Simulation summary

- Mo4CrSi3 [I4/mcm]: MACE-MPA-0 (machine-learned potential) volume 13.7 Å³/atom
- monoclinic Na$_{2}$Au$_{2}$SeS$_{5}$ [C2, monoclinic]: OFR2 hole mass (harmonic mean over directions) 1.346 m_e
- tetragonal Zr$_{4}$W [I4/m, tetragonal]: LDA density of states within about 0.2 eV of the Fermi level 1.194 states/eV per atom
- orthorhombic YLuAu$_{2}$In$_{4}$ [Amm2, orthorhombic]: PBEsol calculated band gap 0.00 eV
- orthorhombic C$_{3}$Se$_{2}$ [Cmce, orthorhombic]: HSE06+D3(BJ) (remark: doubtful: it includes the strain energy of another functional's geometry) energy of formation 0.97 eV/atom
- trigonal KMgBiCl$_{6}$ [P312, trigonal], at 3 GPa: r²SCAN onset of strong absorption (10 per μm) 4.517 eV, reflectance at 589 nm 10.62 %, refractive index at 589 nm 1.966, extinction coefficient at 589 nm 0.000, refractive index at 193 nm 1.385, extinction coefficient at 193 nm 1.468
- orthorhombic Pb$_{2}$HgSe$_{3}$ [Immm, orthorhombic]: PBEsol energy of formation -0.37 eV/atom
- monoclinic C$_{8}$H$_{6}$S$_{2}$ [P2$_{1}$/c, monoclinic]: HSE06+D3(BJ) calculated band gap 3.44 eV
- cubic V$_{3}$Fe [Pm$\bar{3}$n, cubic], on the lattice of V3Rh: PBEsol largest spin moment on one atom 0.000 μB
- orthorhombic BeCu$_{2}$GeS$_{4}$ [Ama2, orthorhombic]: LDA mean electron mass 0.34 m_e
- Nb2MoCrN4 [P-6m2]: PBEsol+DMFT largest lasting moment of a d shell in the paramagnet 0.724 μB, largest instantaneous moment of a d shell 2.022 μB, mass enhancement of the quasiparticles 1.478
- triclinic BeCu$_{2}$SiTeSe$_{3}$ [P1, triclinic], P1 order with 50% unlike pairs: r²SCAN density of states within about 0.4 eV of the Fermi level 0.229 states/eV per atom
- orthorhombic AgCNSe [Pnnm, orthorhombic]: WC calculated band gap 2.11 eV
- Al2B4N3As3 [Amm2]: rVV10 energy of formation -0.15 eV/atom
- tetragonal tantalum diselenide (TaSe$_{2}$) [P4$_{2}$/mnm, tetragonal]: LDA density of states within about 0.2 eV of the Fermi level 0.511 states/eV per atom
- TiPtSi [P-62m]: PBEsol shear modulus (Hill average) 101.0 GPa, Young's modulus (Hill average) 260.4 GPa, energy relative to the Pnma structure 46.97 meV/atom, Poisson's ratio (Hill average) 0.288, longitudinal speed of sound in a polycrystal 5.752 km/s, transverse speed of sound in a polycrystal 3.136 km/s
- trigonal hafnium tungstate (HfW$_{2}$O$_{8}$) [P$\bar{3}$m1, trigonal], -2% biaxial strain in the (0001) plane: HSE06+D3(BJ) calculated smallest direct gap 5.119 eV
- cubic NaSrHfBiO$_{6}$ [F$\bar{4}$3m, cubic]: HSE06 calculated smallest direct gap 3.343 eV
- rhombohedral LiCa$_{2}$AgCl$_{6}$ [R3, rhombohedral], at 0.5 GPa: HSEsol calculated smallest direct gap 5.146 eV, median energy of the optical transitions 10.64 eV
- Nb2Ga [I4/mmm]: r²SCAN density 8.255 g/cm³, mean distance to the nearest neighbour 2.821 Å, lattice constant a 3.438 Å, lattice constant c 8.697 Å, mean distance from the Ga site to its 10 nearest neighbours 2.840 Å
- trigonal Hf$_{2}$TiSSe$_{5}$ [P3m1, trigonal], +1.5% biaxial strain in the (0001) plane, other dimensions held: HSE06+D3 mean distance to the nearest neighbour 2.607 Å, shortest distance from Se to its first shell of neighbours 2.582 Å, longest distance from Se to its first shell of neighbours 2.667 Å
- tetragonal Sr$_{2}$Ti$_{2}$O$_{5}$ [P4/mmm, tetragonal]: PBEsol+U density of states within about 0.2 eV of the Fermi level 0.194 states/eV per atom
- HfZrS$_{2}$Te$_{2}$, isolated sheet: HSEsol calculated band gap 0.00 eV
- As2Se3 [C2/m]: r2SCAN+D3(BJ) volume 24.0 Å³/atom; vs expt.: volume 23.13 Å³/atom (diffraction)
- cubic Laves phase YCo$_{2}$: PET-OMat-S (machine-learned potential) volume 15.2 Å³/atom; vs expt.: volume 15.65 Å³/atom (diffraction)
- C6H8O4 [P1], at 4 GPa: r²SCAN (remark: doubtful: the cell's symmetry or starting geometry may have kept it from a lower structure) hole mass (harmonic mean over directions) 4.298 m_e
- tetragonal Cs$_{2}$CuAuCl$_{2}$Br$_{4}$ [I4/mmm, tetragonal], -2% uniaxial strain along [100]: r²SCAN energy relative to the unstrained cell 0.911 meV/atom, uniaxial stress, positive in tension -0.456 GPa
- Sc4AsTeSeS [Imma], Imma order with 100% unlike pairs: BEEF-vdW density of states within about 0.4 eV of the Fermi level 0.498 states/eV per atom, energy relative to the P2/m order 7.520 meV/atom
- trigonal SnPb$_{2}$Se$_{3}$ [P$\bar{3}$m1, trigonal]: r²SCAN shear modulus (Hill average) 30.39 GPa, Young's modulus (Hill average) 76.26 GPa, elastic constant C11 90.13 GPa, elastic constant C12 25.76 GPa, elastic constant C13 39.33 GPa
- tetragonal La$_{2}$Pt$_{3}$ZnSn$_{4}$ [P$\bar{4}$m2, tetragonal], +3% biaxial strain in the (001) plane: PBEsol density of states within about 0.2 eV of the Fermi level 0.455 states/eV per atom, mean in-plane stress, positive in tension 2.412 GPa
- U2TlSe6 [Immm], +2.4% biaxial strain in the (001) plane: r²SCAN (remark: doubtful) energy relative to the unstrained cell 8.776 meV/atom, mean in-plane stress, positive in tension 2.086 GPa
- monoclinic C$_{14}$H$_{10}$N$_{2}$ [P2$_{1}$/c, monoclinic], at 0.5 GPa: B3PW91 calculated band gap 3.76 eV